## stannite CuZn2InS4 (I-42m), +1.6% uniaxial strain along [110]
r2SCANh results
computed band gap E$_g$: 1.87 eV

## magnesium metagermanate ilmenite, biaxially strained by +1.5% in the (10$\bar{1}$0) plane
HSE06 hybrid DFT results
computed band gap E$_g$: 5.75 eV
observed: unstrained MgGeO3 (Pbca): optical gap 5.68 eV (polycrystal, 295 K, diffuse reflectance)

## ZnYAsO (R$\bar{3}$m, no. 166)
BLYP results
computed band gap E$_g$: 0.99 eV
observed: ZnYAsO (P4/nmm): band gap 1.9 eV (optical)

## Ca$_6$Si$_2$O (Fm$\bar{3}$m, no. 225)
HSE06 hybrid DFT results
computed band gap E$_g$: 0.76 eV

## Au2AgGa (I4/mmm), on the lattice of Pt2AgGa
MS2 results
computed band gap E$_g$: 0.00 eV

## ordered Si$_{0.5}$Sn$_{0.5}$ (P6$_3$mc, no. 186), biaxially strained by -0.5% in the (0001) plane
r2SCAN+D3(BJ)+SOC results
computed band gap E$_g$: 0.58 eV

## PInO$_3$ (Cmc2$_1$, no. 36)
r2SCAN meta-GGA results
computed band gap E$_g$: 3.27 eV

## Cu$_2$SrO$_2$ (I4$_1$/amd, no. 141)
TM results
computed band gap E$_g$: 1.66 eV
observed: band gap 3.3 eV

## Cu$_3$CrSe$_4$ (P$\bar{4}$3m, no. 215)
r2SCAN meta-GGA results
computed band gap E$_g$: 0.00 eV

## Mg5ZnO6 (P4/mmm)
r2SCAN0 results
computed band gap E$_g$: 5.93 eV

## indium orthovanadate-V
HSE06 hybrid DFT results
computed band gap E$_g$: 3.04 eV

## TiTaN$_2$ (Cmc2$_1$, no. 36)
DFT (PBEsol) results
computed band gap E$_g$: 0.00 eV

## In2PSb (R3m), on the lattice of In2AsSb
HSE06 hybrid DFT results
computed band gap E$_g$: 0.00 eV

## Al$_2$InSc$_2$N$_5$ (R3m, no. 160)
evGW@r2SCAN results
computed band gap E$_g$: 2.37 eV

## V$_3$ScO$_4$Br$_4$ (Fmm2, no. 42)
r2SCAN+D3(BJ) results
computed band gap E$_g$: 0.30 eV

## CsO$_3$I (R3m, no. 160)
HSEsol results
computed band gap E$_g$: 4.46 eV
observed: band gap 4.2 eV (powder)

## In$_2$CdSiO$_6$ (R3, no. 146), biaxially strained by +0.75% in the (0001) plane
HSE06 hybrid DFT results
computed band gap E$_g$: 2.94 eV

## Zr4CN (Cmmm)
MS1 results
computed band gap E$_g$: 0.00 eV

## ordered In$_{0.6}$Ga$_{0.4}$Sb (I$\bar{4}$m2, no. 119)
optB88-vdW results
computed band gap E$_g$: 0.00 eV

## HfSr$_2$Se$_4$ (Pbam, no. 55)
MGGAC results
computed band gap E$_g$: 1.73 eV

## Ga$_6$Ca$_4$O$_{13}$ (I$\bar{4}$3m, no. 217), at the lattice parameters of Ca$_4$Al$_6$O$_{13}$
HSE06 hybrid DFT results
computed band gap E$_g$: 5.07 eV

## Zn$_5$YSb (P4/mmm, no. 123)
HSE06 hybrid DFT results
computed band gap E$_g$: 0.00 eV

## SeOF2 (P1)
DFT-LDA results
computed band gap E$_g$: 3.41 eV

## CdZnAu$_2$La (F222, no. 22)
HSE06 hybrid DFT results
computed band gap E$_g$: 0.00 eV

## MgIn2SnN4 (I-42m), on the lattice of MgGa2SnN4
HSE06 hybrid DFT results
computed band gap E$_g$: 1.93 eV

## NiMg$_2$N$_2$ (C2/m, no. 12), (001) in-plane biaxial strain of +3%, no out-of-plane cell relaxation
vdW-DF-cx results
computed band gap E$_g$: 0.00 eV

## ZrTi3Te8 (R-3m), -1.5% uniaxial strain along [1-100], other dimensions held
rVV10 results
computed band gap E$_g$: 0.00 eV

## Al$_2$GaAs$_3$ (Imm2, no. 44), P = 3 GPa
HLE17 results
computed band gap E$_g$: 2.04 eV

## beryllium monosulfide (BeS) (P4$_2$/mnm, no. 136)
TM results
computed band gap E$_g$: 3.29 eV
observed: BeS (F-43m): band gap 5.5 eV

## ScAlN2 (P3m1), at 10 GPa
TASK results
computed band gap E$_g$: 2.68 eV

## SnO2 (Pnma)
DD-PBE0 results
computed band gap E$_g$: 4.14 eV
observed: SnO2 (P42/mnm): band gap 3.5 eV (approximate)

## orthorhombic copper metagermanate (Pmma, no. 51)
HSE06+D3(BJ) results
remark: not the ground state
computed band gap E$_g$: 3.41 eV
observed: optical gap 3.5 eV (roughly, at an unstated temperature, from the absorption edge)